DFT results

According to HSE06, stibioclaudetite (SbAsO3) in P21/c has a calculated minimum direct band gap of 4.59 eV.
At the r²SCAN level, Hf3Cu10Al3 in #221 shows a heat of formation of -0.20 eV per atom.
According to r2SCAN linear response, Ni3Fe3O8 in #166 (transition: Curie) has a Weiss constant θ from linear-response Jij of -1005 K and a linear-response magnon bandwidth W of 202 meV.
At the HSE06 level, BeCO3·H2O in #7 shows a net magnetic moment μ of 0.00 μ_B/atom.
At the r2SCAN+rVV10 level, CsCaSbSe4 in #4 shows a net magnetic moment μ of 0.00 μ_B/atom.
At the GGA-PBE level, LaAuGe in P63mc shows a V/N of 24.1 Å^3/atom. In the lab, LaAuGe (P63mc) shows a volume of 23.45 Å³/atom (diffraction).
At the HSE06 level, ZnMo3Se4 in #1 shows a calculated minimum direct band gap of 1.56 eV.
At the HSEsol level, K2PdS2 in #71 shows a calculated minimum direct band gap of 2.83 eV and a density of 3.53 g/cm³.
At the r2SCAN+rVV10 level, KAgSe in #187 shows a density of 4.65 g/cm³, an energy above the convex hull of competing phases of 17 meV atom⁻¹ and a cohesion energy of 3.05 eV per atom. As measured, KAgSe (PbFCl type, P4/nmm) has a density of 4.84 g/cm³ (X-ray density, X-ray diffraction).
At the r²SCAN level, tetragonal Sr2FeOsO6 shows a net magnetization per magnetic atom after relaxation of the spin directions of 0.00 Bohr magnetons.
At the r2SCAN+rVV10 level, LaTeI in #62 shows a V/N of 35.1 Å^3/atom.
At the HSE06 level, LiHf2AsSe3 in P-1 shows a calculated minimum direct band gap of 0.93 eV.
At the r2SCAN+rVV10 level, Ac2CdTe4 in #227 shows a net magnetic moment μ of 0.00 μ_B/atom.
At the r²SCAN level, RhPb in Pm-3m shows a V/N of 18.7 Å^3/atom. In the lab, RhPb (P6/mmm) shows a volume of 20.61 Å³/atom (diffraction).
According to r²SCAN, Sc3NiPt2Al3 in #189 has a V/N of 16.8 Å^3/atom.
At the r²SCAN level, Li4Ga3H12(BH4) in #1 shows a calculated minimum direct band gap of 5.47 eV.
According to the RPA on formation and cohesion (on PBEsol's orbitals), chalcopyrite magnesium silicon diphosphide has an E_f (RPA) of -0.52 eV per atom and an E_coh (RPA) of 3.63 eV per atom.
At the r2SCAN+rVV10 level, ordered Hf0.5Zr0.5I2 in #31 shows a density of 6.76 g/cm³, an energy above the convex hull of competing phases of 20 meV atom⁻¹ and a cohesion energy of 4.03 eV per atom.
At the r²SCAN level, Ba2SrIrO6 in #148 shows a maximum local moment m_max of 1.17 Bohr magnetons, a saturation magnetic polarisation Js of 0.00 T and an E(lowest non-FM order) − E(FM) of -39 meV per magnetic atom.
At the r2SCAN+U level, Na7Mn2Cl8F3 in Cmcm shows a heat of formation of -2.22 eV per atom.
According to HSE06, Hg3AsSe4Br in P63mc has a calculated electronic band gap of 1.91 eV. When Hg3AsSe4Br (P63mc) is measured, the optical gap is 2.1 eV (taken as an indirect gap, at an unstated temperature, from a Tauc plot of absorption, on a single crystal).
According to r2SCAN+U, BiCrO3 in R3c has a maximal altermagnetic spin-splitting energy of 0.26 eV, a mean altermagnetic band splitting of 0.046 eV and a stabilization energy of the best altermagnetic state over the best non-altermagnetic state of 3.9 meV per magnetic atom.
At the r2SCAN+U level, CrOF2 in #141 shows a heat of formation of -2.41 eV per atom.
According to r²SCAN, Rb8LaFe in #69 has a maximum local moment m_max of 3.04 Bohr magnetons and a magnitude of the spin polarization at the Fermi level of 2 %.
According to r²SCAN, PbFeO3 in #146 has a net magnetic moment μ of 0.00 μ_B/atom.
According to r²SCAN, Ba4Hf3S10 in #139 has a heat of formation of -2.17 eV per atom.
At the r2SCAN+rVV10 level, HfZr2O5Te in #59 shows a V/N of 13.8 Å^3/atom.
At the r2SCAN+rVV10 level, Rb2PoBr6 in P42/m shows a net magnetic moment μ of 0.00 μ_B/atom.
At the HSEsol level, ordered Na0.5Li0.5GaS2 in #82 shows a heat of formation of -1.10 eV per atom.
At the HSE06 level, LuCuTe2 in #156 shows a calculated electronic band gap of 1.27 eV.
According to r2SCAN+rVV10, Cs2CeCl6 (dicesium cerium hexachloride) in #225 has a net magnetic moment μ of 0.00 μ_B/atom.
According to r²SCAN, A-site-ordered perovskite BaLaCo2O6 has a maximum local moment m_max of 1.99 Bohr magnetons, a saturation magnetic polarisation Js of 0.48 T and a magnitude of the spin polarization at the Fermi level of 44 %. As measured, it has a saturation moment per atom of 0.3 μB (5 K, SQUID magnetometry).